Calculated properties

Experiment gives TaC (Fm-3m) a volume of 11.04 Å³/atom (diffraction).
Q: What does rev-vdW-DF2 give for rock-salt TaC in Fm-3m?
A: The volume is 11 Å³/atom.

Q: What does PBEsol give for SiWO5 in #6?
A: The volume is 13 Å³/atom.

Task: estimate the SevenNet-0 (machine-learned potential) result for Al2CuIrSc4 in #166.
Answer: volume 18 Å³/atom

Task: estimate the PET-OMAD-S (machine-learned potential) result for Hf2Sc2O5Se2 in #139 (pressure: 4 GPa).
Answer: volume 15 Å³/atom